Q: What does r²SCAN+D3(BJ) give for orthorhombic Ta6Te3S (Amm2)?
A: The density ρ is 11.62 g/cm3, the mean distance to the closest neighbouring atom is 2.747 Å, the unit-cell parameter a is 4.823 Å, the lattice constant b is 4.825 Å, the lattice constant c is 18.42 Å and the mean Te–neighbor distance (5 nearest neighbors) is 2.921 Å.

Task: estimate the HSE06 hybrid DFT result for orthorhombic LaS2 (Immm).
Answer: density ρ 4.251 g/cm3, mean distance to the closest neighbouring atom 2.568 Å, unit-cell parameter a 4.222 Å, lattice constant b 5.579 Å, lattice constant c 13.47 Å and average S nearest-neighbor distance 2.448 Å
In the lab, LaS2 (tetragonal) shows a density of 4.9 g/cm³.

Task: estimate the r2SCAN meta-GGA result for tetragonal TaW7 (P-4m2).
Answer: density ρ 18.55 g/cm3, mean distance to the closest neighbouring atom 2.613 Å, unit-cell parameter a 5.084 Å, lattice constant c 5.083 Å, mean Ta–neighbor distance (12 nearest neighbors) 2.928 Å and mean W–neighbor distance (12 nearest neighbors) 2.900 Å

Q: What does r2SCAN meta-GGA give for monoclinic SrPt4P6 (C2/c)?
A: The density ρ is 9.156 g/cm3, the mean distance to the closest neighbouring atom is 2.322 Å, the unit-cell parameter a is 8.306 Å, the lattice constant b is 8.010 Å, the lattice constant c is 11.49 Å and the β (conventional cell) is 90.69 degrees.
In the lab, it shows a = 8.252 Å (X-ray diffraction, on the paper's own axes).